Calculated properties

Q: What does vdW-DF-C09 give for $\mathrm{P_{S}}$ (site 6 of 8) in NbWMo$_{2}$S$_{8}$ [No. 1] (1 in every 16 substituted) (remark: doubtful: it includes the strain energy of another functional's geometry)?
A: The substitution energy is 2.15 eV.

Task: estimate the HSE06@PBE result for α-GeS.
Answer: calculated band gap 1.74 eV
Experiment gives it a band gap of 1.59 eV (single crystal, room-temperature absorption).

Task: estimate the r2SCAN result for $\mathrm{Hg_{Ga}}$ in Ga$_{2}$MoO$_{6}$ [No. 136] (1 in every 8 substituted) (remark: doubtful: it includes the strain energy of another functional's geometry).
Answer: substitution energy 6.21 eV

Task: estimate the r2SCAN result for neutral $\mathrm{S_{i}}$ in NbS$_{2}$ [No. 194] (S-rich environment, 24 atoms per supercell) (remark: doubtful: it includes the strain energy of another functional's geometry).
Answer: formation energy 2.22 eV

Task: estimate the PBE result for MgGeO3 [C2/m].
Answer: formation energy -2.03 eV/atom
Experimentally, MgGeO3 (phase not stated) has a formation enthalpy of -1208.3 kJ/mol (298 K).

Q: What does r2SCAN give for the (11$\bar{2}$0) ordered Mg$_{0.5}$Zn$_{0.5}$O surface [No. 156] (4.9 Å thick film)?
A: The calculated smallest direct gap is 2.732 eV.
Measurements on Mg0.5Zn0.5O (alloy, P63mc) find a band gap of 4.5 eV (film).

Q: What does r2SCAN give for neutral $\mathrm{H_{i}}$ in IrCuAl$_{4}$ [No. 166] (24-atom supercell)?
A: The largest shift of a host atom is 0.104 Å.

Q: What does LDA give for a neutral Sb interstitial in Bi2Sb2STe5 [Cm] (30-atom cell, from the pure elements) (remark: doubtful: it includes the strain energy of another functional's geometry)?
A: The formation energy is 1.20 eV.

Task: estimate the PBEsol result for a (001)-oriented slab of TiAl$_{2}$ (with a thickness of about 12 Å).
Answer: density of states within about 0.2 eV of the Fermi level 0.458 states/eV per atom

Q: What does PBEsol give for Ag substituting for Zn (site 1 of 3) in Mg2CdZn3O6 [P3m1] (1 in 9) (remark: doubtful)?
A: The net spin moment of the cell is 0.406 μB and the largest spin moment on one atom is 0.113 μB.

Task: estimate the r2SCAN result for $\mathrm{Bi_{Ca}}$ in α-CaH$_{2}$ (1 in every 8 substituted) (remark: doubtful: it includes the strain energy of another functional's geometry).
Answer: substitution energy 5.06 eV

Q: What does PBE give for $\mathrm{In_{Sn}}$ in ordered Sn$_{0.1}$Ge$_{0.9}$ [No. 160] (1 in every 4 substituted)?
A: The density of states within about 0.4 eV of the Fermi level is 0.085 states/eV per atom.